First-principles data

| Formula | Symmetry | System | Method | Remark | Result | experimental value |
|---|---|---|---|---|---|---|
| mercuric chloride | Pnma | +4.5% biaxial strain in the (100) plane | RS-DDH | - | theoretical smallest direct gap 5.708 eV | unstrained HgCl2 (Pnma): optical gap = 4.45 eV (300 K, optical absorption edge) |
| C₄Se₆ | P2₁/c | at 4 GPa | PBE0 | - | theoretical band gap 2.20 eV | - |
| chromium tritelluride | P2₁/m | - | HSE06 | - | net magnetic moment 0.50 μB/atom | - |
| Sr₂SnS₃ | C2/c | - | PBEsol | doubtful | hole mass (harmonic mean over directions) 0.451 m_e | - |